DFT results

DFT-PBEsol run on α-calcium hydride, Cu at the Ca position, 1 in 8 (remark: doubtful: the moment doesn't fit the electron count, so bands are partly filled on this k-mesh) finished: calculated largest Eg near the Fermi energy = 1.172 eV, calculated electronic gap between occupied and empty levels = 0.000 eV
B3LYP run on Ga2CS (P3m1), under +2% of biaxial strain in the (0001) plane (on the ordered crystal's own axes) finished: calculated largest Eg near the Fermi energy = 2.340 eV, calculated electronic gap between occupied and empty levels = 2.340 eV
PBE+D3(BJ) run on Ge2SiN4 (Cc), In substituting for Ge (site 1 of 2), 1 in 8 finished: calculated largest Eg near the Fermi energy = 2.027 eV, calculated electronic gap between occupied and empty levels = 0.000 eV
PBE+D3(BJ) run on CuBiSCl2 (Cmcm), Br substituting for S, 16.7% Br finished: calculated largest Eg near the Fermi energy = 0.429 eV, calculated electronic gap between occupied and empty levels = 0.000 eV [measured: undoped CuBiSCl2 (Cmcm): band gap 1.44 eV (polycrystal, optical transmission)]
DFT-PBEsol run on trigonal B3PSb2 (P3m1), under +1% of biaxial strain in the (0001) plane ({111} on the underlying cubic axes) finished: calculated largest Eg near the Fermi energy = 0.468 eV, calculated electronic gap between occupied and empty levels = 0.468 eV
DFT-PBEsol run on AlAs (aluminum arsenide) finished: calculated largest Eg near the Fermi energy = 1.355 eV, calculated electronic gap between occupied and empty levels = 1.355 eV [measured: band gap 2.16 eV]
HSEsol run on Ga2AlP3 (P3m1) finished: calculated largest Eg near the Fermi energy = 2.119 eV, calculated electronic gap between occupied and empty levels = 2.119 eV
DFT-HSE06 run on orthorhombic K2SnO3 (potassium stannate) (Pnma) finished: calculated largest Eg near the Fermi energy = 3.887 eV, calculated electronic gap between occupied and empty levels = 3.887 eV
DFT-PBEsol run on monoclinic LuO8ScTa2 (P2), Nb at the Ta position (site 1 of 2), 1 in 4 finished: calculated largest Eg near the Fermi energy = 3.827 eV, calculated electronic gap between occupied and empty levels = 3.827 eV
DFT-PBEsol run on tetragonal lead titanate, Al at the Pb position, 25% Al finished: calculated largest Eg near the Fermi energy = 2.400 eV, calculated electronic gap between occupied and empty levels = 0.000 eV
DFT-PBEsol run on GeSb2Te4, Si substituting for Sb (site 1 of 2) in a sheet, 1 in 8 finished: calculated largest Eg near the Fermi energy = 0.487 eV, calculated electronic gap between occupied and empty levels = 0.000 eV
vdW-DF-C09 run on 3C-silicon carbide (F-43m) finished: calculated largest Eg near the Fermi energy = 1.295 eV, calculated electronic gap between occupied and empty levels = 1.295 eV [measured: band gap 2.3 eV (3C, indirect)]